B4N3P in P3m1 by LDA -> density of states within about 0.2 eV of the Fermi level 0.076 states/eV per atom
CuAl7 in Pmmm, constrained to the AgAl7 lattice by PBEsol -> calculated band gap 0.0 eV
BaGeF in R-3m by SevenNet-l3i5 (machine-learned potential) -> lowest optical phonon at the zone centre (negative if imaginary) 50.84 cm⁻¹
B2 TiCo in Pm-3m by LDA -> density of states within about 0.4 eV of the Fermi level 1.341 states/eV per atom, spin polarisation near the Fermi level 0.95 %, largest spin moment on one atom 0.138 μB
CsAlO2 in I41/amd by MACE-MPA-0 (machine-learned potential) -> volume 17 Å³ per atom [experiment: CsAlO2 (Fd-3m): volume = 16.60 Å³/atom (diffraction)]
Cs2KZrOCl5 in I4mm by r2SCAN+rVV10 -> formation energy -2.5 eV per atom
SrAg2SeTe in P3m1 by r²SCAN -> lowest optical phonon at the zone centre (negative if imaginary) 39.34 cm⁻¹
In2AlBN4 in I-4, under uniaxial strain of +1% in the [110] direction by r²SCAN -> lattice constant c 8.463 Å, density 5.987 g/cm³, mean distance to the nearest neighbour 1.791 Å, shortest distance from In to its first shell of neighbours 2.152 Å, longest distance from In to its first shell of neighbours 2.208 Å, mean transverse strain -0.308 %
rocksalt mercuric oxide in Fm-3m by r2SCAN+D3(BJ) (remark: doubtful: two programs disagree under rev-vdW-DF2) -> density 12.55 g/cm³ [experiment: HgO (Pnma): density = 11.3 g/cm³]
Zr4ZnSn in I422 by rev-vdW-DF2 -> calculated band gap 0.0 eV
Be2SnSiP4 in I-4 by HSE06 -> calculated smallest direct gap 1.935 eV
Fe2Ni3Cu in P4/mmm by r²SCAN -> formation energy 0.0 eV per atom
CaGaH5 in P2_1 by BLYP+D3(BJ) -> calculated band gap 2.5 eV
Ca2PdH4 in I4/mmm by vdW-DF-cx -> mean electron effective mass 0.23 electron masses
Sc4Si3Ge in Cm by r²SCAN -> formation energy -0.9 eV per atom
Mo2B3 in Imm2 by r²SCAN -> lowest optical phonon at the zone centre (negative if imaginary) 186.1 cm⁻¹
HfTiNbN3 in I4mm by LDA -> density of states within about 0.2 eV of the Fermi level 0.362 states/eV per atom
ScAg5Si in P4/mmm by PET-MAD-S 1.6 (machine-learned potential) (remark: doubtful: it relaxed to a cell whose proportions differ from the given one's by over 8%) -> elastic constant C44 15.53 GPa, Poisson's ratio (Hill average) 0.403, longitudinal speed of sound in a polycrystal 3.616 km/s, transverse speed of sound in a polycrystal 1.461 km/s, elastic Debye temperature 186.2 K
Li4BaBi2 in R-3m by PET-OMAD-S (machine-learned potential) -> elastic constant C44 15.38 GPa, Poisson's ratio (Hill average) 0.204, longitudinal speed of sound in a polycrystal 3.137 km/s, transverse speed of sound in a polycrystal 1.912 km/s, elastic Debye temperature 214.2 K
Hf2GaN in P6_3/mmc, under uniaxial strain of +1.5% in the [1-100] direction by HSE06 -> volume 16 Å³ per atom
TiHf2V in F-43m by AM05 -> volume 18 Å³ per atom
Na3Ba2CaP2Sb in Amm2 by MACE-MPA-0 (machine-learned potential) -> volume 29 Å³ per atom
ReFe4 in I4/mmm by TM -> volume 12 Å³ per atom
Ta2TiC3 in Immm by r²SCAN -> electron-phonon coupling constant λ 0.620, electrons' mean free path at 300 K 5.413 nm